First-principles data

Crystal & Space group & Case & Functional & Remark & Maximum zone-center phonon frequency (no LO-TO splitting) [cm⁻¹] & lab value \\
\hline
YZr$_{2}$Al & P4/mmm & lattice fixed to that of ScZr$_{2}$Al & HSE06 & without LO-TO splitting & 259 & - \\
NaGaO2 & R-3m & - & HSE06 & without LO-TO splitting & 586 & - \\
WRh$_{2}$ & Cmcm & - & PBEsol & without LO-TO splitting & 250 & - \\
Ag$_{2}$Cu$_{3}$In & P-62m & - & PBEsol & without LO-TO splitting & 210 & - \\
Sr$_{2}$SnO$_{2}$SeS & Cm & -1% (100) biaxial strain & PBEsol & without LO-TO splitting & 572 & - \\
Ni$_{3}$Sn & P6$_{3}$/mmc & -0.8% (10-10) biaxial strain & SevenNet-l3i5 (machine-learned potential) & without LO-TO splitting & 267 & - \\
zinc-blende GaAs & F-43m & +3.6% uniaxial strain along [111], other dimensions held & GFN1-xTB (tight binding) & without LO-TO splitting & 204 & unstrained GaAs (F-43m): highest zone-centre phonon = 269 cm⁻¹ (far-infrared ellipsometry) \\
Sr$_{2}$RuGa & R3m & under biaxial strain of +1.5% in the (0001) plane, other dimensions fixed & HSE06 & without LO-TO splitting & 224 & - \\
TaPO$_{5}$ & P4/nmm & at p = 20 GPa & PBEsol & without LO-TO splitting & 1274 & - \\
double perovskite LiLa$_{2}$NbO$_{6}$ & - & under biaxial strain of +1% in the (001) plane, other dimensions fixed & PBEsol & without LO-TO splitting & 696 & - \\
SrGeSn2O6 & Imm2 & - & PBEsol & doubtful: this method may have relaxed the cell to another structure than the given one; without LO-TO splitting & 717 & - \\
Ga8As5Sb3 & R3m & - & PBEsol & without LO-TO splitting & 257 & - \\